Computed values

Ba2B6O9(OH)4 [P21] by BEEF-vdW => average volume per atom 10.4 Å^3/atom; vs lab value: volume 9.86 Å³/atom (296 K, diffraction)
B2 LuPd by rVV10 => average volume per atom 20.7 Å^3/atom; vs lab value: volume 19.91 Å³/atom (diffraction)
K2O2 [Cmce] by optB86b-vdW => average volume per atom 18.7 Å^3/atom; vs lab value: volume 19.10 Å³/atom (diffraction)
monoclinic CaTe2O5 [P2_1/c, No. 14] by r2SCAN0 => average volume per atom 16.9 Å^3/atom; vs lab value: volume 16.87 Å³/atom (293 K, diffraction)
L12 Pd3Pb by PET-OMat (a learned potential that was trained on PBE), at its own relaxed structure and not DFT's => average volume per atom 17.4 Å^3/atom; vs lab value: volume 16.16 Å³/atom (diffraction)
tetragonal Tl6SI4 [P4/mnc, No. 128] by AM05 => average volume per atom 38.9 Å^3/atom; vs lab value: volume 36.69 Å³/atom (293 K, diffraction)
anti-CdCl2-type Y2C by MS2 => average volume per atom 22.9 Å^3/atom; vs lab value: volume 22.71 Å³/atom (diffraction)
orthorhombic RbCuZrSe3 [Cmcm, No. 63] by optB86b-vdW => average volume per atom 24.9 Å^3/atom
SrBi2Nb2O9 [Cmc21] by rev-vdW-DF2 => average volume per atom 13.8 Å^3/atom; vs lab value: volume 13.53 Å³/atom (diffraction)
spinel ZnCr2S4 by rev-vdW-DF2 => average volume per atom 17.6 Å^3/atom; vs lab value: volume 17.72 Å³/atom (diffraction)
cubic OsSe2 [Pa-3, No. 205] by DFT (PBEsol) => average volume per atom 17.4 Å^3/atom; vs lab value: volume 17.52 Å³/atom (diffraction)
cubic Laves phase HfMo2 by r2SCAN meta-GGA => average volume per atom 17.9 Å^3/atom; vs lab value: volume 17.97 Å³/atom (diffraction)